DD-RSH-CAM run on Mg₃Zn₃SnO₈ in #12, lattice fixed to that of Mg₃Zn₃GeO₈ finished: calculated bandgap = 5.76 eV
DFT-PBEsol run on Tm₂In in #194 finished: lattice parameter along the a axis = 5.299 Å, lattice parameter c = 6.746 Å, density = 9.166 g/cm3, mean NN distance = 3.164 Å, mean nearest-neighbour (NN) distance of thulium for a coordination number of 11 = 3.412 Å; vs expt.: a = 5.274, c = 6.621 Å (powder)